DFT results

compound & space group & system & expt. & theory & remark & result \\
\hline
HgPb2Sn & Cm, No. 8 & - & - & PBEsol & - & cell volume per atom 27.5 A^3/atom \\
NbSi3C4 & P3m1, No. 156 & P_Si defect (site 2 of 3), 1 in 12 & - & r²SCAN & doubtful: the average over energy may be far from the value at the Fermi level itself, and can even change the other way & DOS within ~0.4 eV of EF 0.239 states/eV per atom \\
Ge3As4 & I-43d, No. 220 & Al_Ge defect, 1 in 12 & - & PBEsol & - & substitution energy -0.47 eV \\
CaPt5 & P6/mmm, No. 191 & Zr_Ca defect, 1 in 6 & - & PBEsol & - & DOS within ~0.4 eV of EF 0.672 states/eV per atom \\
ordered AlP0.2As0.8 & I-4, No. 82 & As_Al (q = 0) defect (next to 3 As and 1 P), 30-atom cell, from the pure elements & - & PBEsol & - & formation energy E_f 2.31 eV \\
ordered Hf0.25Zr0.5Ti0.25N & P2/m, No. 10 & Ti_Hf (q = 0) defect, 32-atom cell, from the pure elements & - & PBEsol & - & formation energy E_f 0.14 eV \\
ScInAlN3 & P3m1, No. 156 & v_In (q = 0) defect, 24-atom cell, from the pure elements & - & LDA & - & formation energy E_f 4.55 eV \\
Sc2SnO5 & - & slab model of the (001) surface, about 10 Å thick (on the ordered crystal's own axes) & - & rSCAN & - & ionization potential 5.71 eV \\
YLiSi & P-62m, No. 189 & - & - & PBEsol & - & cell volume per atom 19.5 A^3/atom \\
ordered Ge0.5Si2.5N4 & Pm, No. 6 & - & - & HSEsol & - & calculated widest gap in the density of states around EF 5.542 eV; calculated HOMO-LUMO gap 5.542 eV \\
ordered Mg0.5Zn0.5O & Cmmm, No. 65 & - & - & PBE & - & formation energy from the elements -2.03 eV/atom \\
ScSbSe2Te & R3m, No. 160 & two-dimensional structure, 1 layer & - & LDA & doubtful & ionization potential 4.87 eV \\
Sn6Ge3Si5 & P1 & - & - & PBEsol & - & DOS within ~0.4 eV of EF 0.107 states/eV per atom \\
(11-20) CoPd surface & R-3m, No. 166 & 6.7 Å film & - & PBE & - & average nearest-neighbor distance 2.507 Å; film thickness t from the outermost nuclear positions 5.447 Å; minimum nearest-neighbour distance 2.354 Å \\
MgZn3O4 & P3m1 & Mn substituting for Zn (site 3 of 3), 1 in 12 & Mg0.25Zn0.75O (alloy, wurtzite, P63mc): band gap 3.8 eV (film, 300 K, optical absorption) & HSE06 & - & calculated widest gap in the density of states around EF 1.938 eV; calculated HOMO-LUMO gap 1.938 eV; total magnetic moment per cell 5 μB; largest local spin magnetic moment μ_spin 4.498 μB \\
rock-salt SnSe & Fm-3m, No. 225 & v_Sn (q = 0) defect, 32-atom cell & - & PBEsol & - & average nearest-neighbor outward relaxation at the defect site 0.020 Å; max. displacement of host atoms 0.064 Å \\
(100) t-HfO2 surface & - & 7.1 Å film & bulk HfO2 (phase not stated): smallest direct gap 5.9 eV & HSE06@PBE & - & calculated Eg^dir 5.655 eV \\
LaGaTe3 & P3m1, No. 156 & Te_Ga (q = 0) defect, 35-atom cell & - & optB88-vdW & - & total magnetic moment per cell 0.957 μB; largest local spin magnetic moment μ_spin 0.322 μB \\
ordered GaTe0.5Se0.25S0.25 & P3m1, No. 156 & Ge_Ga defect (site 1 of 4), 1 in 16 & - & r²SCAN & - & calculated widest gap in the density of states around EF 0.374 eV; calculated HOMO-LUMO gap 0.000 eV \\
α-Ti3C2Si & - & v_Si (q = 0) defect, 48-atom cell & - & PBEsol & - & DOS within ~0.4 eV of EF 0.351 states/eV per atom \\
ordered Hf0.5Ti0.5GeSi & C2, No. 5 & - & - & PBEsol & - & DOS within ~0.2 eV of EF 0.339 states/eV per atom \\
BiSbSe3 & R3m, No. 160 & two-dimensional structure, 2 layers & - & PBE+D3(BJ) & - & average nearest-neighbor distance 2.860 Å; vertical distance between the top and bottom atoms 16.43 Å; mean layer spacing 9.479 Å \\
C15 ZrNi2 & - & Y_Zr defect, 1 in 8 & - & PBE & - & length of lattice vector a 6.999 Å; avg. dopant–NN distance (16 neighbors) 2.974 Å; volumetric strain based on volume per atom 1.241 % \\
(010) BaPSe3 surface & P2_1/c, No. 14 & 8.1 Å film & - & PBEsol & doubtful: it includes the strain energy of another functional's geometry & surface energy 0.42 J/m^2 \\
ordered Mg0.5Zn0.5SiO3 & R3, No. 146 & - & - & MACE-MPA-0 (machine-learned potential) & - & elastic stiffness c44 55.94 GPa; Voigt-Reuss-Hill Poisson ratio ν_VRH 0.285 \\
KLaSi2O6 & Pmn2_1, No. 31 & - & - & SevenNet-0 (machine-learned potential) & - & ω_max(Γ) of the simulation cell 1136 cm-1 \\
t-ZrO2 & - & v_O (q = 0) defect, 24-atom cell & undoped ZrO2 (tetragonal, P42/nmc): band gap 5.8 eV & PBE0 & - & calculated widest gap in the density of states around EF 3.520 eV; calculated HOMO-LUMO gap 2.738 eV \\
ordered Ga0.8Al0.2P & Imm2, No. 44 & - & - & r²SCAN & - & length of lattice vector a 3.860 Å; unit cell dimension b 19.30 Å; lattice constant c 5.456 Å \\
(0001) CaMg2Sb2 surface & P-3m1, No. 164 & 14.9 Å film & - & HSE06@PBE & - & electron affinity (EA) 2.37 eV \\
IrPt & R-3m, No. 166 & - & - & optB88-vdW & - & DOS within ~0.4 eV of EF 1.317 states/eV per atom \\
(10-10) AuCuSn2 surface & P-3m1, No. 164 & 11.2 Å film & - & PBEsol & doubtful: it includes the strain energy of another functional's geometry & surface energy 0.90 J/m^2 \\
(010) ZrPtSi2 surface & Pmc2_1, No. 26 & 13.9 Å film & - & PBEsol & - & average nearest-neighbor distance 2.532 Å; film thickness t from the outermost nuclear positions 12.82 Å; minimum nearest-neighbour distance 2.445 Å \\